r2SCAN+rVV10 run on FeIn2S4 (space group #164) finished: energy of formation = -0.6 eV per atom
PBEsol run on Hf3ZrN4 (space group Pm-3m) finished: resistivity at 300 K of a square wire 8 nm wide = 16.8 μΩ cm
r2SCAN run on Al2GeTe (space group #122) finished: volume = 27 Å³ per atom
HSE06 run on Hf2AgN (space group #194) finished: volume = 16 Å³ per atom
r2SCAN, with independent particles run on Tb2Al (space group #62) finished: film's extinction coefficient k at 193 nm = 1.79, film's refractive index n at 193 nm = 1.19, thickness for an optical density of 3 at 193 nm = 62 nm
r2SCAN+U run on V2Si4O11 (space group P-1) finished: density = 3.30 g/cm³, energy above competing phases = 89 meV/atom
r2SCAN+rVV10 run on La5B2N6 (space group #12) finished: calculated band gap = 0.0 eV
r2SCAN run on Cu2BeSiTe4 (space group I-42m) finished: energy of formation = -0.2 eV per atom
Boltzmann equation in PET-OMat, on a structure that the potential relaxed and DFT didn't run on LiNi2O4 (space group Imma), temperature: 300 (remark: without scattering by spins) finished: mean lattice thermal conductivity at 300 K by the Boltzmann equation in a learned potential = 14.85 W/(m K), lattice thermal conductivity in its best direction at 300 K by the Boltzmann equation in a learned potential = 18.34 W/(m K), lattice thermal conductivity in its worst direction at 300 K by the Boltzmann equation in a learned potential = 11.55 W/(m K), ratio of the best direction's lattice thermal conductivity to the worst's at 300 K by the Boltzmann equation in a learned potential = 1.59, mean lattice thermal conductivity with one isotope of each element at 300 K by the Boltzmann equation in a learned potential = 15.16 W/(m K), lattice thermal conductivity along a at 300 K by the Boltzmann equation in a learned potential = 11.55 W/(m K)
r2SCAN run on Cr3Se8 (space group #148) finished: shear modulus = 48 GPa, Young's modulus = 114 GPa
Boltzmann equation in the hybrid HSE06 run on B1 MgS finished: share of the lattice thermal conductivity that is tunnelling between modes at 300 K by the Boltzmann equation in HSE06 = 1.33 %, ratio of the best direction's lattice thermal conductivity to the worst's at 300 K by the Boltzmann equation in HSE06 = 1.00, lattice thermal conductivity in HSE06 at 300 K in the worst direction = 15.7 W/(m K), mean width of the phonons, as a share of their frequency, at 300 K by the Boltzmann equation in HSE06 = 1.48 %, mean lattice thermal conductivity at 300 K by the Boltzmann equation in HSE06 = 15.72 W/(m K)
r2SCAN+rVV10 run on cubic double perovskite Sr2AlSbO6 finished: volume = 12 Å³ per atom
r2SCAN run on Rb2CuTaTe4 (space group #70) finished: net moment = 0.0 μB per atom
r2SCAN run on TiCrB4 (space group #191) finished: density = 4.85 g/cm³, energy above competing phases = 14 meV/atom, cohesive energy = 6.21 eV/atom, states at Fermi level = 0.29 per eV per atom
r2SCAN run on CsHoZnTe3 (space group #63) finished: energy of formation = -1.3 eV per atom
DD-r2SCANH with spin-orbit coupling run on SrHfO3 (space group Pnma) finished: calculated band gap = 6.9 eV [measured: SrHfO3 (Pnma): band gap 6.1 eV (film, spectroscopic ellipsometry)]